{"compound": "KHClI", "space_group": "Pm", "method": "DFT-LDA", "remark": "doubtful", "hole eff. mass (directional harmonic avg.) [m_e]": 1.408}
{"compound": "ordered MoS0.75Se0.25Te", "space_group": "P3m1", "method": "DFT-LDA", "calculated band-gap energy [eV]": 0.00}
{"compound": "YPd2Ge2", "space_group": "I4/mmm", "system": "-0.5% uniaxial strain along [100]", "method": "GGA-PBEsol", "atomic volume [A^3/atom]": 17.8}
{"compound": "Fr2Li3I2Br3", "space_group": "C2/m", "method": "r2SCAN+D3(BJ)-ATM", "remark": "doubtful: the cell and its end members may not have kept one structure", "E_mix (ref. Fr2Li3I5 and Fr2Li3Br5, both C2/m) [meV atom⁻¹]": 2.433}
{"compound": "Ba2TaNO3", "space_group": "Cmcm", "method": "WC", "remark": "doubtful", "hole eff. mass (directional harmonic avg.) [m_e]": 0.430}
{"compound": "AlInGaBSbAs3", "space_group": "Pm", "method": "PET-MAD-S 1.6 (machine-learned potential)", "bulk elastic modulus [GPa]": 68}
{"compound": "SrAuGa3", "space_group": "I4mm", "method": "GGA-PBEsol", "enthalpy of formation [eV atom⁻¹]": -0.56}
{"compound": "La5ScRh2Zn4", "space_group": "I4mm", "method": "SG4", "atomic volume [A^3/atom]": 23.0}
{"compound": "MgYNi2Bi2", "space_group": "P-3m1", "method": "GGA-PBEsol", "atomic volume [A^3/atom]": 19.7}
{"compound": "wolframite-type ScNbO4", "space_group": "P2/c", "system": "+3% biaxial strain in the (001) plane", "method": "r2SCAN meta-GGA", "calculated direct band gap [eV]": 3.995, "expt.": "unstrained ScNbO4 (monoclinic wolframite-type, P2/c): band gap 4.8 eV (powder, UV-vis diffuse reflectance)"}
{"compound": "Fe3MnB2", "space_group": "Fmm2", "method": "PBEsol+DMFT", "long-time d-shell moment in the paramagnet (maximum over sites) [μ_B]": 1.531, "largest instantaneous d-shell magnetic moment [μ_B]": 2.439, "quasiparticle mass enhancement factor m*/m_b": 2.535}
{"compound": "ScAlCO", "space_group": "P63mc", "system": "-0.8% uniaxial strain along [1-100]", "method": "r2SCAN meta-GGA", "atomic volume [A^3/atom]": 11.6, "expt.": "unstrained ScAlCO (R-3m): volume 11.55 Å³/atom (293 K, diffraction)"}